DFT-r2SCAN predicts that Al4PAs3 (Pmm2) has a polycrystalline shear wave velocity of 3.719 km s⁻¹ and a Debye temperature from elastic constants of 437.3 K.

When unstrained ScAlO3 (Pnma) is measured, the volume is 9.30 Å³/atom (293 K, diffraction). RPBE predicts that scandium aluminate (ScAlO₃) (R3c) (-1.2% strain applied along the [0001] axis) has an atomic volume of 10 Å³ per atom.

MACE-MPA-0 (machine-learned potential) gives LaYAl2O6 (P4/mmm) a bulk modulus B_0 of 194 GPa.

MACE-MPA-0 (machine-learned potential) predicts that Co3 Mg1 O4 (Amm2) (remark: not the ground state) has a wavenumber of the lowest-lying optical phonon at the Brillouin zone centre (negative if imaginary) of 25.59 cm⁻¹.

DFT-PBE gives Co3 Pd1 Si4 (R3) (+0.5% strain applied along the [0001] axis) an average transverse strain of -0.156 %.

GFN1-xTB (tight binding) gives C1 Si14 Sn1 (P4̄2m) a wavenumber of the lowest-lying optical phonon at the Brillouin zone centre (negative if imaginary) of 69.94 cm⁻¹.

DFT-PBEsol predicts that N2 O1 Ti2 (Cmc2₁) (ε_biax = -2% in the (100) plane) has an atomic volume of 16 Å³ per atom.

PBE+D3(BJ) gives NiIrCl6 (C2) a computed band gap of 0.0 eV.

DFT-HSE06 predicts that O4 V1 W1 (Cmmm) (antiferromagnetic order between adjacent (001) planes) has a largest atomic spin magnetic moment of 1.473 Bohr magnetons.

PBE+U predicts that F6 Hg1 Mn2 (P4₂/mnm) has a largest atomic spin magnetic moment of 4.670 Bohr magnetons.

PET-OMat-S (machine-learned potential) predicts that Co1 Ge1 Pt5 Si2 (Amm2) has a ΔE_f of -0.5 eV/atom.

DFT-r2SCAN gives SrCaTiSnO6 (Pmmm) (at 2.5 GPa) an atomic volume of 12 Å³ per atom.

r²SCAN+D3(BJ) predicts that S2 Se2 W1 Zr1 (Pm) has a mean distance between the zirconium site and the 6 closest atoms of 2.613 Å.

DFT-PBE gives Ge1 O8 Si2 Zr1 (P2/m) an effective mass of electrons of 0.68 m₀.

DFT-r2SCAN predicts that a sheet of Ga2SeS (remark: doubtful) has an electron affinity (EA) of 3.7 eV.

LDA+SOC gives Ni3Zn3Ge2 (Pmm2) an atomic volume of 12 Å³ per atom.

DFT-PBE gives a two-dimensional crystal of Ge3 S5 Se1 (with the lattice vectors of Sn₃S₅Se) (remark: doubtful) an IP of 6.5 eV.

Experimentally, SrH2 (Pnma) has a volume of 14.93 Å³/atom (293 K, diffraction). DFT-PBE gives strontium hydride (SrH₂) (Fm3̄m) an atomic volume of 17 Å³ per atom.

DFT-PBEsol gives La1 O6 Ti2 Y1 (P4/mmm) (at p = 9 GPa) an a of 5.410 Å, a cell length c of 3.814 Å, a density of 6.239 g/cm³, a mean NN distance of 2.066 Å, a minimum distance from O to its nearest neighbors of 1.907 Å and a longest O–X distance (X = first-shell neighbor) of 1.913 Å.

DFT-PBEsol gives Sr2ZrFeO6 (Fm-3m) (-1.6% uniaxial strain along [110]) a net spin moment of 0.2 μ_B/atom.

PBE+U predicts that Fe2 Mn3 O6 (P1) has a net spin moment of 0.0 μ_B/atom.

DFT-PBEsol predicts that Ag5 Ni1 Sn2 (Pmmn) has an electronic density of states near the Fermi level (within about 0.4 eV) of 0.388 states/eV per atom.

DFT-r2SCAN predicts that SnPbZrNbO6 (Imm2) (+1.5% uniaxial strain along [100]) has an a of 5.878 Å, a b-axis length of 5.768 Å, a cell length c of 8.368 Å, a density of 7.094 g/cm³, a mean NN distance of 2.080 Å and a minimum distance from Sn to its nearest neighbors of 2.381 Å.

Measurements on SnO2 (P42/mnm) find a band gap of 3.5 eV (approximate). r²SCANh predicts that SnO2 (P6222) has a computed direct gap E_g,dir of 3.581 eV.